URhIn5 (P4/mmm): calculated and measured properties

Band gap
- calculated, r2SCAN: 0.00 eV
- experiment: 0 eV (metallic, no gap)

Debye temperature
- calculated, r2SCAN: 258 K
- experiment: 187 K (tetragonal HoCoGa5-type, single crystal, calorimetric, low-temperature specific heat)